DFT results

YCo₂Ga₃ (No. 63), wavelength: 633, thickness: 10; r2SCAN meta-GGA; b* value 4; chroma 4; flat-surface solar absorptance 46 %; visible light transmittance of a film 10 nm thick 32 %; bandwidth of hyperbolic dispersion 0.00 eV; polarization contrast in reflectance at 633 nm 18 points
MgAl₂GeN₄ (No. 121); r2SCAN meta-GGA; modulus of rigidity 109 GPa; modulus of elasticity 275 GPa
stannite Cu₂CdSiTe₄ (No. 121); HSE06 hybrid DFT; high-frequency dielectric constant ε_∞ 9.00; frequency of the lowest-lying optic mode at the zone centre 45 cm^-1; highest optical phonon frequency for q → 0 including the nonanalytic term 376 cm^-1
Nb₃SiN (No. 63); r2SCAN meta-GGA; modulus of rigidity 124 GPa; modulus of elasticity 317 GPa
layered LCO; HSE06 hybrid DFT; computed bandgap 4.25 eV
Ni₃InSnSe₂ (No. 166); GGA-PBEsol; ρ 8.13 g cm⁻³; energy above the lowest-energy combination of other phases 10 meV per atom; D(E_F) 0.56 per eV per atom
TiGeO₄ (No. 141); HSE06 hybrid DFT; computed bandgap 4.34 eV
LaMoGe₃ (No. 194); r2SCAN meta-GGA; bulk modulus 117 GPa
SnSi2O6 (C2/c); r2SCAN meta-GGA; ρ 4.12 g cm⁻³; energy above the lowest-energy combination of other phases 52 meV per atom; atomization energy per atom 5.88 eV/atom
CaNiIn₂ (No. 63); r2SCAN meta-GGA; modulus of rigidity 34 GPa; modulus of elasticity 87 GPa
SrAs₂O₆ (No. 162); r2SCAN meta-GGA; lattice thermal conductivity along the a axis at 300 K from the Boltzmann transport equation with r2SCAN 16.30 W m-1 K-1; phonon thermal conductivity along b at 300 K from r²SCAN Boltzmann transport calculations 16.30 W m-1 K-1; c-axis lattice thermal conductivity at 300 K from the Boltzmann transport equation with r2SCAN 6.77 W m-1 K-1; thermal-conductivity-weighted median phonon mean free path at 300 K from r2SCAN BTE calculations 29.3 nm; direction-averaged phonon thermal conductivity of the isotopically pure crystal at 300 K from the Boltzmann transport equation with r2SCAN 13.18 W m-1 K-1; fractional four-phonon contribution to the inverse lifetime of heat-carrying phonons at 300 K from Boltzmann transport theory at the r2SCAN level 4.6 %
ZnZrNb₂O₈ (No. 15), temperature: 300, grain: 20; HSE06 hybrid DFT; lattice thermal conductivity along the most conductive direction at 300 K from the Boltzmann transport equation with HSE06 4.31 W m-1 K-1; average isotopically pure lattice thermal conductivity at 300 K (BTE, HSE06) 3.12 W m-1 K-1; 4ph share of the total scattering rate of heat-carrying phonons at 300 K (HSE06 phonon BTE) 9.0 %; phonon mean free path at 50% cumulative lattice thermal conductivity at 300 K (BTE, HSE06) 10.2 nm; lattice thermal conductivity κ_a at 300 K (Boltzmann transport, HSE06 hybrid functional) 3.15 W m-1 K-1; b-axis lattice thermal conductivity at 300 K (HSE06, phonon BTE) 1.86 W m-1 K-1
rock-salt tantalum carbide (No. 225); r2SCAN meta-GGA; modulus of rigidity 232 GPa; modulus of elasticity 567 GPa; vs lab value: shear modulus = 220 GPa (B1, 300 K), Young's modulus = 560 GPa
Cu₃TiTe₄ (No. 215), wavelength: 633, thickness: 10; PBEsol, for the best-conducting or the mean polarisation (remark: above a zero of ε1 at 0.77 eV that is too damped to count); first plasmon energy E_p (best-conducting or mean polarisation) 15.27 eV
Na2MnO3 (C2/m); r²SCAN+U; computed E_g (direct) 2.65 eV
(102)-oriented ScHf surface (No. 51); r2SCAN meta-GGA; electron work function 3.65 eV
Ag₃Hg (No. 194); r2SCAN meta-GGA; r2SCAN plasma frequency 7.75 eV; line resistivity at 8 nm linewidth and 300 K (square cross-section, r2SCAN) 16.9 μΩ·cm; phonon-limited resistivity at 77 K from the Ziman formula (r2SCAN) 1.16 μΩ·cm; Drude momentum relaxation time at T = 300 K calculated with r²SCAN 15.3 fs; r2SCAN phonon-limited TCR at 300 K 0.341 % per K; resistivity ratio of the least conductive to the most conductive direction at the r2SCAN level 1.29
Sr₆ScAl(BO₃)₆ (No. 148); r2SCAN meta-GGA; bulk modulus 99 GPa
CaV₅O₇ (No. 4); r²SCAN+U; magnetization M 0.00 μB per atom
ordered Mg₀.₈₇₅Cd₀.₀₆₂₅Zn₀.₀₆₂₅O (No. 123); strained cells' stresses (r²SCAN); longitudinal modulus M passed to AMSET 325 GPa
MgSn₂As₂ (No. 166); r²SCAN+rVV10; spin polarization P of the electric current (P < 0 for minority spin) 0.00 %; rms electron velocity at the Fermi level 7.70 10⁵ m/s; lowest plasma frequency ω_p along any direction 3.34 eV; resistivity–mean free path product 28.2 10⁻¹⁶ Ω m²; minimum ρλ over the transport axes 25.7 10⁻¹⁶ Ω m²; ρλ along the worst axis 34.7 10⁻¹⁶ Ω m²
BaPbO₃ (barium metaplumbate) (No. 74); r²SCAN0; enthalpy of formation -1.88 eV/atom
spinel ZnGa2O4 (Fd-3m); r2SCAN meta-GGA; r2SCAN-calculated ε_inf 3.84; vs lab value: electronic permittivity = 3.78 (single crystal, infrared ellipsometry)
CeZr₂GeO₈ (No. 121); r²SCAN+rVV10; ρ 6.20 g cm⁻³; energy above the lowest-energy combination of other phases 41 meV per atom; atomization energy per atom 6.89 eV/atom
TaAl₅ (No. 129); rev-vdW-DF2; computed bandgap 0.00 eV
Hf2Zr2C3O (R-3m); r2SCAN meta-GGA; modulus of rigidity 159 GPa; modulus of elasticity 386 GPa
cubic perovskite RbPaO₃; r²SCAN, harmonic; maximum phonon frequency (r2SCAN) 801 cm^-1; DFT (r2SCAN) frequency of the lowest-lying period-doubling lattice mode (imaginary taken as negative) 74 cm^-1; ratio of the frequencies just above and just below the lowest phonon gap in r2SCAN (1 for a gapless spectrum) 1.72; r2SCAN phonon frequency for octahedral tilting (imaginary values given as negative) 109 cm^-1
NiAs-type vanadium phosphide; r2SCAN meta-GGA; maximum local moment m_max 1.15 Bohr magnetons; saturation magnetisation μ_0M_s 0.00 T; abs(P(E_F)) 0.00 %; energy by which FM order is favored over the best competing order -67 meV per magnetic atom
Sc5ZrN4 (C2/m); r2SCAN meta-GGA; V/N 14.1 Å³ per atom
Er3Tl4 (R-3); phonons alone in r²SCAN, at 300 K; r2SCAN electron mean free path at 300 K 2.1 nm
ordered InSb₀.₂₅P₀.₇₅ (No. 215); r²SCAN+rVV10; computed bandgap 0.35 eV
ZnHfO₃ (No. 167); r2SCAN meta-GGA; ρ 8.21 g cm⁻³; energy above the lowest-energy combination of other phases 79 meV per atom; atomization energy per atom 6.13 eV/atom